Benchmark for NiAs-type CrSb

Lattice constant c
- calculated, PBEsol: 5.729 Å
- calculated, PBE: 5.86 Å
- calculated, LDA: 5.616 Å
- measured: 5.48 Å (NiAs type (B8))

Band gap
- calculated, revPBE: 0.00 eV
- calculated, r2SCAN: 0.00 eV
- calculated, MS2: 0.00 eV
- calculated, optB88-vdW: 0.00 eV
- calculated, RPBE: 0.00 eV
- calculated, AM05: 0.00 eV
- calculated, LDA (VWN): 0.00 eV
- calculated, PBE: 0.00 eV
- calculated, PBEsol: 0.00 eV
- calculated, WC: 0.00 eV
- calculated, SCAN: 0.00 eV
- calculated, LDA: 0.00 eV
- calculated, r2SCANh: 0.00 eV
- calculated, PBE+rVV10L: 0.00 eV
- measured: 0 eV (a metal, no gap)

Volume
- calculated, PBEsol: 19.32 Å³/atom
- calculated, r2SCAN+rVV10: 20.56 Å³/atom
- calculated, SevenNet-0 (machine-learned potential): 20.54 Å³/atom
- calculated, PET-OMat-S (machine-learned potential): 20.51 Å³/atom
- calculated, MACE-MPA-0 (machine-learned potential): 21.23 Å³/atom
- calculated, r2SCANh: 21.13 Å³/atom
- calculated, PBE: 20.47 Å³/atom
- calculated, r2SCAN: 20.88 Å³/atom
- calculated, CHGNet 0.3.0 (machine-learned potential): 20.01 Å³/atom
- calculated, SevenNet-l3i5 (machine-learned potential): 20.48 Å³/atom
- calculated, revTPSS: 19.63 Å³/atom
- calculated, LDA: 18.53 Å³/atom
- measured: 19.88 Å³/atom (diffraction)

Lattice constant a
- calculated, PBEsol: 3.946 Å
- calculated, LDA: 3.896 Å
- calculated, PBE: 4.016 Å
- measured: 4.115 Å (NiAs type, 298 K)

Density
- calculated, r2SCANh: 6.83 g/cm³
- calculated, PBEsol: 7.469 g/cm³
- calculated, revTPSS: 7.23 g/cm³
- calculated, LDA: 7.816 g/cm³
- calculated, r2SCAN+rVV10: 7.02 g/cm³
- calculated, PBE: 7.051 g/cm³
- calculated, r2SCAN: 6.91 g/cm³
- measured: 7.11 g/cm³ (hexagonal, 298 K)
- measured: 7.08 g/cm³ (hexagonal)